DFT results

crystal & space group & case & theory & remark & result & experiment \\
\hline
Eu2GaAl3 & R-3m & - & GGA-PBE & - & maximum atom-resolved spin moment 6.711 μ_B & - \\
Ge2SnSiO8 & Immm & -0.8% biaxial strain in the (010) plane & GGA-PBEsol & - & average volume per atom 9.6 Å³/atom & - \\
Co4Ir2TaW & Amm2 & - & PET-OMat-S (machine-learned potential) & - & min. optical phonon freq. at Γ (imag. as negative) 90.75 cm⁻¹ & - \\
Hf2MgO5 & Cmcm & - & GGA-PBEsol & - & conduction-band effective mass 0.48 m_0 & - \\
PtTe & P63/mmc & pressurized to 1 GPa & GGA-PBEsol & - & average volume per atom 21.2 Å³/atom & PtTe (P63/mmc) at ambient pressure: volume 19.93 Å³/atom (diffraction) \\
HfZn4SiO8 & I-4 & - & r²SCAN & - & density ρ 5.689 g/cm^3; mean nearest-neighbour (NN) spacing 1.832 angstrom; a-axis lattice constant 7.154 angstrom; c lattice constant 6.799 angstrom; avg. NN distance at the Hf site (4 neighbors) 1.932 angstrom & - \\
cubic BaTiO3 & Pm-3m & +1% uniaxial strain along [110] & GGA-PBEsol & - & density ρ 6.099 g/cm^3; mean nearest-neighbour (NN) spacing 2.156 angstrom; shortest bond length from O to its first coordination sphere 1.985 angstrom; maximum distance from O to its first-shell neighbors 1.999 angstrom; average transverse strain -0.222 % & unstrained BaTiO3 (cubic, Pm-3m): density 6.02 g/cm³ \\
hafnium tetrachloride & C2/c & - & PBE+D3(BJ) & - & min. optical phonon freq. at Γ (imag. as negative) 48.23 cm⁻¹; average electronic part of the relative permittivity 3.249; direction-averaged n(0) 1.802 & - \\
InAuS2 & P3m1 & - & MACE-MPA-0 (machine-learned potential) & - & min. optical phonon freq. at Γ (imag. as negative) 16.42 cm⁻¹ & - \\
HgZn3S3Se & Pm & - & GGA-PBEsol & - & average volume per atom 21.4 Å³/atom & - \\
Al3CoTaTi & Amm2 & biaxially strained by +1.5% in the (010) plane & GGA-PBEsol & - & average volume per atom 14.8 Å³/atom & - \\
FeIrNi2 & Pmm2 & - & PW91 & - & total magnetic moment per atom 1.00 μB/atom & - \\
TaW2N3 & R32 & +3% biaxial strain in the (0001) plane & r²SCAN & - & a-axis lattice constant 5.158 angstrom; c lattice constant 8.478 angstrom; density ρ 15.06 g/cm^3; mean nearest-neighbour (NN) spacing 2.222 angstrom; shortest bond length from N to its first coordination sphere 2.221 angstrom; maximum distance from N to its first-shell neighbors 2.231 angstrom & - \\
zinc telluride & F-43m & - & BLYP+D3 & without LO-TO splitting & highest phonon wavenumber at q = 0 (without LO–TO splitting) 181 cm⁻¹ & highest zone-centre phonon 177 cm⁻¹ (zinc blende, single crystal, 300 K, off-resonance Raman) \\
titanium(IV) sulfide & P42/nmc & - & r²SCAN & - & density ρ 3.387 g/cm^3; mean nearest-neighbour (NN) spacing 2.400 angstrom; a-axis lattice constant 4.211 angstrom; c lattice constant 6.192 angstrom; avg. NN distance at the S site (2 neighbors) 2.400 angstrom & TiS2 (P-3m1): density 3.22 g/cm³ (293 K) \\
NbScSe4 & P-6m2 & - & PBE+D3(BJ) & - & min. optical phonon freq. at Γ (imag. as negative) 17.02 cm⁻¹ & - \\
olivine FeMgSiO4 & - & - & PBE+U & - & maximum atom-resolved spin moment 3.750 μ_B & - \\
Ga8P7Sb & Cm & - & PET-OMat-S (machine-learned potential) & - & average volume per atom 21.9 Å³/atom & - \\
Bi3Sb2Te5 & R-3m & +1% uniaxial strain along [0001] & GGA-PBEsol & - & average transverse strain -0.302 % & - \\
ZrSSe & P3m1 & +2.4% uniaxial strain along [11-20] & GFN1-xTB (tight binding) & doubtful: it relaxed to a cell whose proportions differ from the given one's by over 8% & average volume per atom 23.2 Å³/atom & - \\
PbSn4Ge3 & Pm & [010]–[001] shear strain: +2.25% & PBE+D3(BJ) & - & mean density of states in a window of roughly ±0.2 eV centred on E_F 0.097 states/eV per atom & - \\
CoKO2 & Cmme & biaxially strained by +1% in the (110) plane & PET-OMat-S (machine-learned potential) & - & strain energy E_s 1.305 meV/atom; average in-plane stress (tensile positive) 1.359 GPa & - \\
NbTi4C2N3 & R3m & - & GGA-PBEsol & - & mean density of states in a window of roughly ±0.2 eV centred on E_F 0.377 states/eV per atom & - \\
cadmium tin nitride & R3m & - & rev-vdW-DF2 & - & average volume per atom 16.5 Å³/atom & - \\